Calculated properties

In the lab, PdCoO2 (R-3m) shows a plasma energy of 4.13 eV (in the basal plane, at 295 K, from the optical conductivity, on a single crystal). In the lab, PdCoO2 (R-3m) at ambient pressure shows a plasma energy of 4.13 eV (in the basal plane, Drude-Lorentz fit to infrared conductivity). GGA-PBEsol gives PdCoO2 delafossite (at a pressure of 10 GPa) a density of states within about 0.2 eV of the Fermi level of 0.139 states/eV per atom, a Drude plasma energy (mean over directions) of 3.774 eV, a Drude plasma energy (in the basal plane) of 4.618 eV, a resistivity times mean free path, ρλ (mean over directions) of 22.04 10⁻¹⁶ Ω m², a resistivity times mean free path, ρλ (in the basal plane) of 14.72 10⁻¹⁶ Ω m² and a mean Fermi velocity of 4.914 10⁵ m/s.

OFR2 predicts that BaTiP2 [R-3m] has a formation energy of -1.05 eV per atom.

r²SCAN+D3(BJ) gives HfZr3N4 [Pm-3m] a density of states within about 0.2 eV of the Fermi level of 0.316 states/eV per atom.

PBEsol on HSE06 bands with spin–orbit coupling gives Y2O2Se [P-3m1] (ε_biax = +1.2% in the (0001) plane) an electron mobility at 300 K (mean over directions) of 45.22 cm²/(V s), an electron mobility at 300 K (in the strained plane, on average) of 47.72 cm²/(V s), an electron mobility at 300 K (normal to the strained plane) of 40.23 cm²/(V s), a hole mobility at 300 K (mean over directions) of 28.86 cm²/(V s), a hole mobility at 300 K (in the strained plane, on average) of 39.86 cm²/(V s) and a hole mobility at 300 K (normal to the strained plane) of 6.841 cm²/(V s).

r²SCAN+D3(BJ) predicts that BiSeCl [P63mc] has a lowest optical phonon at the zone centre (negative if imaginary) of 19.87 cm⁻¹.

r²SCAN predicts that K2Na2Cu4TeSe3 [Cm] has a formation energy of -0.73 eV per atom.

B1WC predicts that PbMg2ZnSe4 [Pm] (using the PbCd2ZnSe4 cell parameters) has a calculated band gap of 1.58 eV.

HSE gives D022 MoNi3 a density of states within about 0.2 eV of the Fermi level of 0.530 states/eV per atom, a mean Fermi velocity of 4.476 10⁵ m/s, a shear modulus (Hill average) of 102.5 GPa, a Young's modulus (Hill average) of 271.5 GPa, an elastic constant C11 of 352.9 GPa and an elastic constant C12 of 232.2 GPa.